[DFT (PBE)] AlGaO₃ in Cm: computed band gap = 3.2 eV; vs observed: AlGaO3 (alloy, R-3c): band gap = 6.45 eV (film, XPS energy-loss onset)
[DFT-LDA] brucite-type H₂MnO₂, 2D sheet, 1-layer-thick film (remark: not the ground state): computed band gap = 0.0 eV
[DFT (PBE)] (110)-oriented Al₂TaTi surface in Pmmm, 9.3 Å thick film: computed band gap = 0.0 eV
[DFT-LDA] Ga₅InTe₆ in Cm, 2D sheet, layer count 2: computed band gap = 1.1 eV
[r2SCAN meta-GGA] CoNiAl2, (110) film, about 10 Å thick: computed band gap = 0.0 eV
[DFT (PBE)] (112̄0)-oriented GeSi₂Sn surface in P3m1, hydrogen-terminated film, 8.2 Å thick: computed band gap = 1.3 eV
[HSE06 hybrid DFT] Cd2Mg2S3Te in Pm: computed band gap = 2.2 eV
[DFT-LDA] CSi₂Ti₆ in P6̄2m: computed band gap = 0.0 eV
[HSE06 hybrid DFT] Si2GeN4 in P21/m: computed band gap = 5.3 eV
[DFT (PBEsol)] Ni2P in P-62m, (10-10) surface, 15.1 Å film: computed band gap = 0.0 eV; vs observed: bulk Ni2P (P-62m): band gap = 0 eV (metallic, no gap)
[DFT (PBE)] (100)-oriented IrO₄Rh surface in Cmmm, 12.8 Å thick film: computed band gap = 0.0 eV
[HSE06@PBE] AlGaInSb₃ in Imm2: computed band gap = 0.9 eV